Computed values

NaPb₂Se₃ in Immm, orthorhombic by r2SCAN meta-GGA → energy above competing phases 35 meV/atom, states at Fermi level 0.58 per eV per atom
ScRe₃OsSi₂ in P2/m, monoclinic by r2SCAN meta-GGA → volume 15.4 Å³/atom
MoPt₂Si₃ in Pmc2₁, orthorhombic by r2SCAN meta-GGA → formation energy -0.65 eV/atom
LaMnO₄ in I4₁/amd, tetragonal by DFT (PBE) → density 4.69 g/cm³, energy above competing phases -151 meV/atom, cohesive energy 5.88 eV/atom
RbNa₂P in Fm3̄m, cubic by r2SCAN meta-GGA → density 2.73 g/cm³, energy above competing phases 48 meV/atom, cohesive energy 1.93 eV/atom
La₃SiCl₂ in Immm, orthorhombic, NSP calculation by r2SCAN meta-GGA → density 5.23 g/cm³, cohesive energy 4.80 eV/atom, states at Fermi level 0.619 per eV per atom
AuI₂ in C2/m, monoclinic by r2SCAN+D4 → formation energy 0.01 eV/atom
TaMoC₂ in P6₃/mmc, hexagonal by DFT (PBE) → calculated band gap 0.00 eV
Rb₃LiO₂ in P4₂/mnm, tetragonal by r2SCAN meta-GGA → volume 23.4 Å³/atom
AcCdTl in P63mc by DFT (PBE) → density 9.57 g/cm³, energy above competing phases -31 meV/atom, cohesive energy 2.52 eV/atom, states at Fermi level 0.16 per eV per atom
KPbF₃ in R3c, rhombohedral by HSE06+D3 → magnetic moment 0.00 μB/atom
Ga₂B₃P₅O₂₀ in C2, monoclinic, gap: HSE06, wavelength: 589, thickness: 500 by an independent-particle absorption spectrum (r2SCAN, shifted to HSE06's gap) → calculated height of the onset of absorption above the band gap 0.40 eV, refractive index at 589 nm 1.57, birefringence at 589 nm 0.011
BaPbTi2O6 in P4mm by HSE06 hybrid DFT → calculated band gap 2.83 eV
LiBeBN₂ in I4̄m2, tetragonal by r2SCAN meta-GGA → density 2.12 g/cm³, energy above competing phases 446 meV/atom, cohesive energy 4.94 eV/atom
TlPO₄ in Cmcm, orthorhombic by HSE06 hybrid DFT → calculated least direct gap 2.98 eV
YbBrF in P4/nmm, tetragonal by r2SCAN meta-GGA → magnetic moment 0.00 μB/atom
Cu2O(SeO3) in C2/m by r2SCAN meta-GGA → largest atomic moment 0.65 μB, magnetisation 0.00 T, lead of parallel spins over the best other order -23 meV per magnetic atom [experimental value: Cu2O(SeO3) (P213): ordered moment = 0.61 μB (for Cu, total ordered moment per Cu, two-sublattice ferrimagnetic model, neutron powder diffraction), saturation moment per atom = 0.151 μB (single crystal, 5 K, magnetometry)]
Ag₁₇Te₂ in P3̄, trigonal, NSP calculation by r2SCAN+rVV10 → volume 19.5 Å³/atom
CaCo₂Ni₃P₃ in Cmcm, orthorhombic, NSP calculation by r2SCAN meta-GGA → density 6.17 g/cm³, cohesive energy 4.69 eV/atom, states at Fermi level 0.36 per eV per atom
Zn4MnSe5 in Cm by r2SCAN meta-GGA → volume 23.2 Å³/atom
MgZrI4 in P3m1 by r2SCAN meta-GGA → formation energy -1.08 eV/atom
TlBiO2Br in P4/mmm by r2SCAN+rVV10 → magnetic moment 0.00 μB/atom
YHS in P6̄m2, hexagonal by r2SCANh → calculated least direct gap 3.16 eV, density 4.46 g/cm³, energy above competing phases -81 meV/atom
Mn₃AlN in Pm3̄m, cubic by r2SCAN meta-GGA → formation energy -0.42 eV/atom
K₂LiAs₃Te₃O₁₈ in P3, trigonal by r2SCAN+rVV10 → shear modulus 32 GPa, Young's modulus 82 GPa
NbVMoO₈ in P1, triclinic by r2SCAN meta-GGA → volume 13.5 Å³/atom
quartz-type BPO4 in P3121 by a fit to the RPA's screening (on r2SCAN's bands) → inverse range of the screening 1.49 Å⁻¹
Cu₂ZnTiS₄ in I4̄, tetragonal by HSE06 hybrid DFT → formation energy -0.89 eV/atom
α-cristobalite BeF2 in P41212 by r2SCAN meta-GGA → volume 11.7 Å³/atom [experimental value: BeF2 (P6222): volume = 12.43 Å³/atom (diffraction)]
YPdSi in P6̄m2, hexagonal by r2SCAN meta-GGA → formation energy -1.01 eV/atom
Na₄Mg(C₂)(CN₂)₂ in I4mm, tetragonal by r2SCAN meta-GGA → volume 12.1 Å³/atom
Cs₃NiO₂(O₂)₂ in P1̄, triclinic by r2SCAN+U → largest atomic moment 0.78 μB, magnetisation 0.05 T, lead of parallel spins over the best other order -2 meV per magnetic atom